Computed values

Q: What does mBEEF give for CaRuPb₂O₆ (space group R3̄, rhombohedral) (+4.5% uniaxial strain along [1-100])?
A: The magnetic moment is 0.20 μB per atom.

Q: What does HSE06 hybrid DFT give for CsK₃S₂ (space group Fmmm, orthorhombic)?
A: The density is 2.342 g/cm³, the mean distance to the nearest neighbour is 3.262 Å, the lattice constant a is 10.77 Å, the lattice constant b is 10.83 Å and the lattice constant c is 15.29 Å.

Task: estimate the BEEF-vdW result for Rh₃Ni₃Cu₂Al₈ (space group P4/mmm, tetragonal).
Answer: volume 13.1 Å³ per atom

Q: What does r2SCAN+rVV10 give for tetragonal PbO (+4.5% shear strain between [100] and [001])?
A: The energy relative to the unstrained cell is 2.679 meV/atom and the shear stress is 0.962 GPa.

Task: estimate the HSE06 hybrid DFT result for BaMnNiAs₂ (space group I4̄m2, tetragonal) (spins parallel).
Answer: magnetic moment 0.60 μB per atom

Q: What does PET-MAD-S 1.6 (machine-learned potential) give for Ta₂TiSiC₄ (space group P3m1, trigonal)?
A: The shear modulus (Hill average) is 83.98 GPa, the Young's modulus (Hill average) is 220.6 GPa, the elastic constant C11 is 316.9 GPa, the elastic constant C12 is 113.0 GPa, the elastic constant C13 is 163.6 GPa and the elastic constant C33 is 261.1 GPa.

Q: What does MACE-MPA-0 (machine-learned potential) give for NdCu₂BiO₂Se₂ (space group P4mm, tetragonal) (remark: without LO-TO splitting)?
A: The highest zone-center phonon is 409 cm⁻¹.

Q: What does HSE06+BSE give for YAlTa2O8 (space group P2)?
A: The binding energy of the lowest direct exciton is 1.028 eV, the energy of the lowest bright exciton is 4.496 eV, the reflectance at 589 nm is 13.26 % and the refractive index at 589 nm is 2.145.

Q: What does r2SCAN meta-GGA give for W2MoSe4Te2 (space group P-6m2)?
A: The computed band gap is 0.89 eV.

Task: estimate the optB88-vdW result for Nb₃Mn₅Co₃Zn (space group P3m1, trigonal) (+1.5% uniaxial strain along [0001]).
Answer: computed band gap 0.00 eV

Task: estimate the MACE-MPA-0 (machine-learned potential) result for MnFe₈Pt₂Pd (space group Amm2, orthorhombic) (remark: not the ground state).
Answer: formation energy -0.03 eV per atom

Q: What does PET-OMat-S (machine-learned potential) give for WV₂CN₂ (space group I4/mmm, tetragonal)?
A: The elastic Debye temperature is 606.8 K.

Q: What does HSE06 hybrid DFT give for Ba₂ZnAl (space group Imm2, orthorhombic)?
A: The volume is 33.3 Å³ per atom.

Q: What does r2SCAN0 give for BaTa₂Se₂S₄ (space group Cm, monoclinic)?
A: The computed smallest direct gap is 2.730 eV.

Q: What does DFT (PBEsol) give for HfSi₃C₄ (space group Amm2, orthorhombic) (Imm2 order with 42% unlike pairs)?
A: The onset of strong absorption (10 per μm) is 2.550 eV, the reflectance at 589 nm is 32.92 %, the refractive index at 589 nm is 3.681, the extinction coefficient at 589 nm is 0.198, the refractive index at 193 nm is 2.440 and the extinction coefficient at 193 nm is 2.318.

Task: estimate the r2SCAN meta-GGA result for Li3N (space group P6/mmm) (+1% biaxial strain in the (0001) plane).
Answer: computed band gap 1.46 eV
As measured, unstrained Li3N (P6/mmm) has a band gap of 2.2 eV (300 K).

Task: estimate the r2SCAN meta-GGA result for ScTiMn₄ (space group F4̄3m, cubic) (spins up-up-down-down).
Answer: magnetic moment 0.00 μB per atom

Q: What does GFN1-xTB (tight binding) give for RuO₂ (space group P4₂/mnm, tetragonal) (-1% biaxial strain in the (001) plane)?
A: The volume is 10.4 Å³ per atom.
When unstrained RuO2 (P42/mnm) is measured, the volume is 10.45 Å³/atom (diffraction).

Task: estimate the vdW-DF-cx result for C₆H₁₂ (space group P2₁/c, monoclinic) (at 3 GPa).
Answer: electron effective mass 1.48 electron masses

Q: What does MACE-MPA-0 (machine-learned potential) give for Fe₁₄CoPd (space group I4/mmm, tetragonal)?
A: The lowest optical phonon at the zone centre (negative if imaginary) is 141.0 cm⁻¹.

Task: estimate the DFT (PBEsol) result for BaVO₂H (space group P4/mmm, tetragonal).
Answer: volume 12.1 Å³ per atom

Task: estimate the r2SCAN meta-GGA result for Pb₃SnSe₄ (space group I4/mmm, tetragonal).
Answer: onset of strong absorption (10 per μm) 1.358 eV, reflectance at 589 nm 51.43 %, refractive index at 589 nm 5.383, extinction coefficient at 589 nm 1.894, refractive index at 193 nm 0.843 and extinction coefficient at 193 nm 1.437

Task: estimate the PET-OMat-S (machine-learned potential) result for MnCu₃Te₄ (space group P4̄3m, cubic).
Answer: elastic constant C44 10.98 GPa, Poisson's ratio (Hill average) 0.276, longitudinal speed of sound in a polycrystal 2.293 km/s, transverse speed of sound in a polycrystal 1.276 km/s and elastic Debye temperature 142.9 K

Task: estimate the DFT-LDA result for Zr₂VNiGe₂ (space group P4̄m2, tetragonal).
Answer: lowest optical phonon at the zone centre (negative if imaginary) 94.66 cm⁻¹

Q: What does DFT (PBEsol) give for Cu₂CdGeSe₂Te₂ (space group C2, monoclinic) (-0.8% biaxial strain in the (010) plane)?
A: The volume is 25.1 Å³ per atom.

Task: estimate the BEEF-vdW result for HfPdCo (space group I4mm).
Answer: formation energy -0.39 eV per atom

Q: What does BLYP give for SrPdCu₄ (space group P6̄m2, hexagonal) (remark: doubtful: the k-mesh, or the interpolation on it, may be too coarse)?
A: The density of states within about 0.2 eV of the Fermi level is 0.280 states/eV per atom.

Task: estimate the PET-OMat-S (machine-learned potential) result for Pd3Ag2 (space group P4/mmm) (+1% biaxial strain in the (001) plane).
Answer: energy relative to the unstrained cell 0.983 meV/atom and mean in-plane stress, positive in tension 0.905 GPa

Q: What does vdW-DF give for Ba6CdBiSb (space group P-6) (remark: doubtful: it includes the strain energy of another functional's geometry)?
A: The formation energy is -0.74 eV per atom.

Task: estimate the r2SCAN meta-GGA result for Pt₅PbGe (space group P4/mmm, tetragonal).
Answer: bulk modulus 194 GPa

Task: estimate the MACE-MPA-0 (machine-learned potential) result for Lu₂O₂Cl₅ (space group Cmmm, orthorhombic).
Answer: lowest optical phonon at the zone centre (negative if imaginary) -42.40 cm⁻¹

Q: What does DFT (PBEsol) give for Hf2TiCrN4 (space group Imma) (Imma order with 46% unlike pairs)?
A: The volume is 10.1 Å³ per atom.